PBEsol predicts that alpha-cristobalite SiO2 (P41212) has an a of 5.046 Å, a unit cell dimension c of 7.036 Å, a crystallographic density D_x of 2.227 g/cm^3, a mean nearest-neighbour distance of 1.620 Å and a minimum atomic pair distance r_min of 1.620 Å. In the lab, SiO2 (P41212) shows a = 4.971, c = 6.928 Å (α-cristobalite) and a density of 2.3 g/cm³ (cristobalite, listed as specific gravity).

r²SCAN gives zinc at the aluminum position in YInScAlO6 (R3) (on 1 of 4 sublattice sites) an a of 5.370 Å, a unit cell dimension c of 13.95 Å, a mean dopant-site bond length (CN = 6) of 2.057 Å and a ΔV_atom/V_atom of 1.612 %.

r²SCAN gives magnesium at the indium position in InGaAlAs3 (P3m1) (on 1 of 4 sublattice sites) an a of 4.076 Å, a unit cell dimension c of 10.18 Å, a mean dopant-site bond length (CN = 4) of 2.551 Å and a ΔV_atom/V_atom of -0.910 %.

PBE gives cubic ZrN an a of 4.594 Å, a crystallographic density D_x of 7.208 g/cm^3, a mean nearest-neighbour distance of 2.297 Å and a mean interatomic distance between nitrogen and its 6 nearest neighbouring atoms of 2.297 Å. In the lab, it shows a = 4.56 Å (NaCl type) and a density of 7.32 g/cm³ (fcc).

PBEsol gives CrB-type NiB an a of 2.891 Å, a lattice parameter b of 7.310 Å, a unit cell dimension c of 2.970 Å, a crystallographic density D_x of 7.356 g/cm^3, a mean nearest-neighbour distance of 1.936 Å and a minimum atomic pair distance r_min of 1.788 Å. As measured, NiB (Cmcm) has a = 2.925, b = 7.396, c = 2.966 Å (diffraction, on the paper's own axes) and a density of 7.13 g/cm³ (CrB type).

LDA predicts that O substituting for N (site 1 of 4) in HfTi3AlN3 (P-3m1) (5.56% O) has an a of 2.996 Å, a unit cell dimension c of 23.48 Å, a mean dopant-site bond length (CN = 6) of 2.180 Å and a ΔV_atom/V_atom of 0.035 %.

PBE predicts that a (111) film of LuGa3 (about 10 Å thick) has an a of 5.969 Å, a mean nearest-neighbour distance of 2.910 Å and a vertical distance between the top and bottom atoms of 7.623 Å.

PBEsol gives ordered GeTe0.25Se0.75 (R3m) an a of 7.973 Å and a unit cell dimension c of 10.11 Å.

r²SCAN gives Heusler TiNi2In an a of 6.072 Å. Experimentally, it has a = 6.098 Å (X-ray diffraction).

PBE+D3(BJ) predicts that HfSnSe4 (P-3m1) has an a of 3.776 Å and a unit cell dimension c of 12.15 Å.

PBE gives chlorine at the carbon position (site 1 of 3) in Ta4C3 (R3m) (on 1 of 12 sublattice sites) an a of 3.163 Å, a unit cell dimension c of 31.08 Å, a mean dopant-site bond length (CN = 6) of 2.467 Å and a ΔV_atom/V_atom of 3.101 %.

r²SCAN gives ruthenium at the niobium position in rhombohedral perovskite KNbO3 (on 1 of 7 sublattice sites) an a of 5.652 Å, a unit cell dimension c of 6.939 Å, a mean dopant-site bond length (CN = 3) of 1.898 Å and a ΔV_atom/V_atom of -1.646 %.

PBEsol predicts that TlInTe5 (I-4) has an a of 7.985 Å and a unit cell dimension c of 7.350 Å.

PBEsol predicts that tin at the aluminum position (next to 9 Al and 3 Cu) in CuAl3 (C2/m) (on 1 of 27 sublattice sites) has an a of 4.980 Å, a lattice parameter b of 2.875 Å, a unit cell dimension c of 8.634 Å, a mean dopant-site bond length (CN = 12) of 2.896 Å and a ΔV_atom/V_atom of 2.496 %.

r²SCAN predicts that S substituting for Sb in half-Heusler ZrCoSb (F-43m) (1 in 8) has an a of 6.026 Å, a mean dopant-site bond length (CN = 4) of 2.562 Å and a ΔV_atom/V_atom of -1.917 %.

PBEsol predicts that silicon at the aluminum position in In2GaAlO6 (P-6m2) (on 1 of 4 sublattice sites) has an a of 3.304 Å, a unit cell dimension c of 11.99 Å, a mean dopant-site bond length (CN = 5) of 1.774 Å and a ΔV_atom/V_atom of 0.686 %.

PBEsol gives a (001)-oriented film of NaTl (with a thickness of about 8 Å) an a of 5.289 Å, a lattice parameter b of 5.289 Å, a mean nearest-neighbour distance of 3.238 Å and a vertical distance between the top and bottom atoms of 6.402 Å.

PBE gives zinc at the aluminum position in B2 AlRh (on 1 of 16 sublattice sites) an a of 3.002 Å, a mean dopant-site bond length (CN = 8) of 2.626 Å and a ΔV_atom/V_atom of 0.013 %.

PBE gives Ca2Sn (Pnma) an a of 7.803 Å, a lattice parameter b of 5.131 Å, a unit cell dimension c of 9.600 Å, a crystallographic density D_x of 3.437 g/cm^3, a mean nearest-neighbour distance of 3.223 Å and a minimum atomic pair distance r_min of 3.160 Å. Experiment gives it a = 7.975, b = 5.044 Å (experimental column, on the paper's own axes) and a density of 3.47 g/cm³ (single crystal, 273 K).

PBE predicts that alpha-NiS (P63/mmc) has an a of 3.449 Å, a unit cell dimension c of 5.192 Å, a crystallographic density D_x of 5.634 g/cm^3, a mean nearest-neighbour distance of 2.377 Å and a minimum atomic pair distance r_min of 2.377 Å. In the lab, it shows a = 3.439, c = 5.348 Å (NiAs type) and a density of 5.5 g/cm³ (NiAs type).

r2SCAN+rVV10 predicts that Mo2V2SeTe7 (P3m1) has an a of 3.545 Å and a unit cell dimension c of 27.75 Å.

LDA predicts that theta-Al2O3 (C2/m) has an a of 11.72 Å, a lattice parameter b of 2.898 Å, a unit cell dimension c of 5.597 Å, a crystallographic density D_x of 3.674 g/cm^3, a mean nearest-neighbour distance of 1.780 Å and a β (conventional cell) of 104.1 deg. Measurements on it find a = 11.795, b = 2.91, c = 5.621 Å (powder, diffraction structure refinement, on the paper's own axes) and a density of 3.56 g/cm³ (θ, 293 K).

r²SCAN predicts that WSnTe4 (Imma) has an a of 7.389 Å, a lattice parameter b of 8.808 Å, a unit cell dimension c of 12.03 Å, a crystallographic density D_x of 6.897 g/cm^3, a mean nearest-neighbour distance of 2.769 Å and a mean interatomic distance between tellurium and its 3 nearest neighbouring atoms of 2.873 Å.

PBEsol predicts that NbMoN2 (P-6m2) has an a of 2.898 Å and a unit cell dimension c of 11.31 Å.